{"compound": "ordered Sn0.5Ge0.5", "space_group": "Pmm2", "system": "ε = -3% along [010], all other strain components zero", "method": "DFT-PBE", "E_strained − E_unstrained [meV/atom]": 8.024, "applied uniaxial stress (σ > 0 for tension) [GPa]": -2.812}
{"compound": "1T-SnSe2", "system": "strained +1.8% in shear between [1-100] and [0001]", "method": "PBEsol+D3", "E_strained − E_unstrained [meV/atom]": 0.258, "σ_shear [GPa]": 0.188}
{"compound": "SnZrO3", "space_group": "Pm-3m", "method": "DFT-PBEsol", "Poisson's ratio (Hill)": 0.303, "longitudinal acoustic velocity (polycrystalline average) [km/s]": 6.703, "transverse wave speed c_T in a polycrystalline solid [km/s]": 3.561, "Debye temperature derived from elastic moduli [K]": 490.5}
{"compound": "Au2AgSn2", "space_group": "P3m1", "system": "at the lattice parameters of Pd2AgSn2", "method": "DFT-PBE", "density of states within about 0.2 eV of the Fermi energy [states/eV per atom]": 0.391}
{"compound": "ordered TiTa0.5Nb0.5Si4", "space_group": "Cm", "system": "uniaxially strained by -0.5% along [001]", "method": "optB88-vdW", "density of states within about 0.4 eV of the Fermi energy [states/eV per atom]": 0.391}
{"compound": "GaSb", "space_group": "F-43m", "system": "at the lattice parameters of InSb", "method": "DFT-PBEsol", "remark": "without LO-TO splitting", "highest optical phonon frequency at Γ [cm^-1]": 173, "experimental value": "unstrained GaSb (zinc blende, F-43m): highest zone-centre phonon 225.6 cm⁻¹ (Raman scattering)"}
{"compound": "ZrSiO4", "space_group": "F-43m", "method": "SCAN", "CBM effective mass [m_0]": 0.66}
{"compound": "Ga8P7Sb", "space_group": "Cm", "system": "+4.5% uniaxial strain along [010]", "method": "GFN1-xTB (tight binding)", "volume per atom [Å³ per atom]": 24}
{"compound": "SiGe", "space_group": "P3m1", "method": "B3PW91", "calculated minimum direct band gap [eV]": 1.888}
{"compound": "HgSnSe2", "space_group": "R-3m", "method": "MACE-MPA-0 (machine-learned potential)", "volume per atom [Å³ per atom]": 26}
{"compound": "Zr2AgCu3", "space_group": "P3m1", "method": "DFT-r2SCAN", "volume per atom [Å³ per atom]": 17}
{"compound": "W3TiSe6Te2", "space_group": "Pmm2", "method": "DFT-PBE", "density of states within about 0.4 eV of the Fermi energy [states/eV per atom]": 0.336}
{"compound": "MnSeO4", "space_group": "Cmcm", "method": "DFT-PBEsol", "remark": "not the ground state", "Voigt–Reuss–Hill shear modulus [GPa]": 30.27, "Young's modulus (Voigt–Reuss–Hill average) [GPa]": 77.78, "maximum site-projected spin moment [μB]": 3.991, "Poisson's ratio (Hill)": 0.285, "longitudinal acoustic velocity (polycrystalline average) [km/s]": 4.891, "transverse wave speed c_T in a polycrystalline solid [km/s]": 2.682, "experimental value": "ordered moment 4.76 μB (α, NiSO4 type, for Mn, 5 K, neutron diffraction)"}
{"compound": "HfSiC2", "space_group": "P63mc", "method": "SCAN", "heat of formation [eV/atom]": -0.2}
{"compound": "cubic perovskite CsPbBr3", "system": "uniaxially strained by -2.4% along [111]", "method": "PBE+D3(BJ)", "calculated minimum direct band gap [eV]": 1.465}
{"compound": "ordered GaP0.6As0.4", "space_group": "Imm2", "method": "PET-OMAD-S+D3(BJ) (machine-learned potential)", "heat of formation [eV/atom]": -0.3}
{"compound": "Sn6S5Se", "space_group": "P-3m1", "method": "MACE-MPA-0 (machine-learned potential)", "volume per atom [Å³ per atom]": 26}
{"compound": "Ge9Si5", "space_group": "R3m", "system": "(0001) in-plane biaxial strain of -1.6%", "method": "GFN1-xTB (tight binding)", "E_strained − E_unstrained [meV/atom]": 5.915, "average in-plane normal stress (+ tensile, − compressive) [GPa]": -2.558}
{"compound": "Ge2V2Te5", "space_group": "P3m1", "method": "HSEsol", "magnetic moment per atom [μ_B/atom]": 0.5}
{"compound": "MgSn5O6", "space_group": "P4mm", "method": "rev-vdW-DF2", "CBM effective mass [m_0]": 0.40}
{"compound": "Bi2Te3", "space_group": "R-3m", "method": "PBE+D3(BJ)", "volume per atom [Å³ per atom]": 33, "experimental value": "volume 33.87 Å³/atom (diffraction)"}
{"compound": "Hf2Ta3MoC6", "space_group": "Cm", "method": "MACE-MPA-0 (machine-learned potential)", "volume per atom [Å³ per atom]": 11}
{"compound": "Ga3As2Sb", "space_group": "P3m1", "method": "DFT-PBEsol", "Voigt–Reuss–Hill shear modulus [GPa]": 36.37, "Young's modulus (Voigt–Reuss–Hill average) [GPa]": 91.13, "C11 [GPa]": 113.8, "C12 [GPa]": 38.27, "C13 [GPa]": 30.34, "C33 [GPa]": 127.7}
{"compound": "LiPtVO4", "space_group": "Imma", "method": "PBE+U", "heat of formation [eV/atom]": -1.9}